| compound | symmetry | case | method | result | lab value |
|---|---|---|---|---|---|
| monoclinic hafnia | - | biaxially strained by +2.4% in the (001) plane | MACE-MPA-0 (machine-learned potential) | V/N 12 Å³/atom | unstrained HfO2 (P21/c): volume 11.53 Å³/atom (diffraction) |
| B2 Fe3 Ni1 | Fmm2 | ε = -3% along [001], all other strain components zero | DFT-LDA | calculated energy band gap 0.0 eV | - |